Simulation summary

Cl1 Sb1 Se1 [C2/m, no. 12], under biaxial strain of +2% in the (100) plane / HSE06+D3 / volume 28.9 Å³/atom
cubic perovskite KTaO₃ / PBEsol / volume 12.7 Å³/atom; vs measured: volume = 12.69 Å³/atom (298 K, diffraction)
Ca2 S4 Th1 [Cmmm, no. 65] / r2SCAN+D3(BJ)-ATM / volume 27.0 Å³/atom
Pb1 Se5 Sr4 [I4/m, no. 87] / r²SCAN / volume 30.6 Å³/atom
Ac1 Al1 Li2 S1 Te3 [Cm, no. 8] / MACE-MPA-0 (machine-learned potential) / volume 28.3 Å³/atom
B1 LaSe / LDA / volume 26.7 Å³/atom; vs measured: volume = 27.60 Å³/atom (diffraction)
B2 RhZr / SOGGA11 / volume 17.9 Å³/atom; vs measured: volume = 17.24 Å³/atom (diffraction)
Cd2 Hg2 S1 Te4 Zn1 [Cm, no. 8] / PBEsol / volume 30.8 Å³/atom
T′-La2CuO4 [I4/mmm], -0.75% biaxial strain in the (100) plane / r2SCAN+SOC / volume 14.2 Å³/atom; vs measured: unstrained La2CuO4 (Cmce): volume = 13.58 Å³/atom (diffraction)
Al1 Zn1 Zr1 [I4mm, no. 107] / r²SCAN / volume 17.4 Å³/atom
Ag2 B1 Ga1 S4 [I-4, no. 82] / LDA / volume 17.8 Å³/atom
La1 O3 Sc1 [P6₃/mmc, no. 194] / AM05 / volume 14.8 Å³/atom; vs measured: La1 O3 Sc1 (Pnma): volume = 13.31 Å³/atom (diffraction)